optB88-vdW run on Ti₆Nb₂Pd₃Pt [No. 107] finished: DOS near EF (about ±0.4 eV) = 1.249 states/eV per atom
GGA-PBEsol run on FeCoNi₂ [No. 123] finished: net magnetic moment μ = 1.37 μB per atom
HSE run on In₂GaAl₂As₅ [No. 160] finished: calculated minimum direct band gap = 0.999 eV
HSE run on Cd₃Mg₂STe₄ [No. 160] finished: calculated Eg = 1.33 eV
LDA run on Al₂TeSe₄ [No. 87] finished: volume per atom = 24.1 Å^3/atom
PET-OMat-S (machine-learned potential) run on NaLi₃B₂F₁₀ [No. 12], +0.5% equibiaxial strain in (001) finished: volume per atom = 11.4 Å^3/atom
HSE run on MoN [No. 194], uniaxial [0001] strain of +1.5% finished: DOS near EF (about ±0.2 eV) = 0.277 states/eV per atom, strain energy = 4.808 meV/atom, longitudinal stress in uniaxial tension (+) or compression (−) = 10.43 GPa
MACE-MPA-0 (machine-learned potential) run on Ca₂Mg₂SiGe [No. 26], in the unit cell of Sr₂Mg₂SiGe (remark: without LO-TO splitting) finished: highest phonon wavenumber at q = 0 (without LO–TO splitting) = 231 cm⁻¹
HSE06+D3(BJ) run on ZrTiSe₄ [No. 10], +1.5% equibiaxial strain in (100) finished: strain energy = 4.663 meV/atom, ⟨σ∥⟩ (tension positive) = 2.216 GPa
MACE-MPA-0 (machine-learned potential) run on Na₂ScBiS₄ [No. 10] finished: G_VRH = 25.77 GPa, E_VRH = 64.61 GPa, νH = 0.254, longitudinal wave velocity of the polycrystalline aggregate = 4.458 km s⁻¹, polycrystalline transverse sound velocity = 2.562 km s⁻¹, elastic-constant Debye temperature TD = 299.5 K
GGA-PBEsol run on Pb2ScNbO6 [P4/mmm] (remark: doubtful) finished: effective mass of electrons = 0.43 mₑ
LDA run on hexagonal diamond Si [P63/mmc], +1% biaxial strain in the (11-20) plane (remark: without LO-TO splitting) finished: highest phonon wavenumber at q = 0 (without LO–TO splitting) = 501 cm⁻¹ [experiment: unstrained Si (4-layer polytype, P63/mmc): highest zone-centre phonon = 516 cm⁻¹ (powder, Raman at room temperature)]